GeSi3C4 (P3m1), +1.5% biaxial strain in the (0001) plane, other dimensions held by PET-MAD-S 1.6 (machine-learned potential) → energy relative to the unstrained structure 8.183 meV per atom, average in-plane normal stress (+ tensile, − compressive) 7.880 GPa
hexagonal LiO (P63/mmc), +1.6% uniaxial strain along [11-20] by PBE → energy relative to the unstrained structure 0.727 meV per atom, σ (uniaxial, tension positive) 2.188 GPa
ordered Ge₁.₅Si₀.₅C (No. 156) by LDA (remark: doubtful: it includes the strain energy of another functional's geometry) → E_form 0.41 eV per atom
InCu7O4 (P2/m), -1.5% uniaxial strain along [001] by PBE → longest In bond length in the first coordination shell 2.473 Å, average transverse strain 0.761 %
InBN₂ (No. 115) by PET-OMAD-S (machine-learned potential) → E_form -0.10 eV per atom
Pb2LaBiO6 (P4/mmm) by SevenNet-0 (machine-learned potential) → E_form -1.39 eV per atom
ordered Cd₀.₂₅Zn₀.₇₅Se₀.₂₅S₀.₂₅Te₀.₅ (No. 8) by PBE → cell volume per atom 27.0 Å3/atom
MoSeTe (No. 186), biaxially strained by +1.5% in the (0001) plane, cell otherwise fixed by vdW-DF-cx → computed minimum direct band gap 1.117 eV
dibismuth tritelluride, two-dimensional structure, -1% in-plane biaxial strain by PBEsol (remark: without LO-TO splitting) → maximum zone-center phonon frequency (no LO-TO splitting) 151 1/cm
tin silicide (SnSi₅) (No. 156) by GFN1-xTB (tight binding) → K_0 76 GPa
intermetallic MnFe₄Co₃ (No. 6), uniaxial strain ∥ [001]: -0.5% by PBEsol → net magnetization 2.15 μB/atom
ordered W₀.₅Mo₀.₅N (No. 25), uniaxial strain ∥ [001]: -0.5% by PBE → cell parameter a 2.874 Å, length of lattice vector b 2.885 Å, unit-cell parameter c 4.955 Å, volumetric mass density 12.44 g/cc, mean nearest-neighbour distance 2.178 Å, shortest W nearest-neighbour distance 2.159 Å
PdNiGeSi (Pmn21), +0.75% shear strain between [100] and [010] by PBE → mean nearest-neighbour distance 2.391 Å, shortest Si nearest-neighbour distance 2.352 Å, longest Si bond length in the first coordination shell 2.835 Å
indium gallium nitride (In₂GaN₃) (No. 156), -3% equibiaxial strain in (0001) by PBEsol → computed energy gap 0.00 eV
copper iron tin sulphide (No. 42), +3% equibiaxial strain in (100) by LDA → highest spin moment of any atom 2.771 Bohr magnetons, energy relative to the unstrained structure 12.52 meV per atom, average in-plane normal stress (+ tensile, − compressive) 3.606 GPa
cobalt iridium silicide (CoIr₃Si₄) (No. 6) by PET-OMat-S (machine-learned potential) (remark: without LO-TO splitting) → maximum zone-center phonon frequency (no LO-TO splitting) 457 1/cm
CsCl-type AgLi by CHGNet 0.3.0 (machine-learned potential) → cell volume per atom 16.3 Å3/atom; vs measured: volume = 15.90 Å³/atom (diffraction)
MnFCl (No. 216) by PBE+U (remark: not the ground state) → net magnetization 1.67 μB/atom
intermetallic MnFeCoSn (No. 216) by PET-OMat-S (machine-learned potential) → K_0 162 GPa
W7Mo (C2/m), +1.2% biaxial strain in the (001) plane by PBEsol → cell volume per atom 15.9 Å3/atom
delafossite CuInO2 (R-3m), -2% uniaxial strain along [0001] by r2SCAN → frequency of the lowest Γ-point optical mode (negative values denote imaginary frequencies) 119.6 1/cm
ZrTi3O8 (Cm), +1.5% biaxial strain in the (010) plane by PBEsol → cell volume per atom 12.3 Å3/atom
Mg₂C₂O₃Se₃ (No. 5) by PBE → elastic-constant Debye temperature T_D 195.6 K
distrontium nitride (No. 166), uniaxial strain ∥ [0001]: +1% by PET-OMAD-S (machine-learned potential) → cell volume per atom 30.8 Å3/atom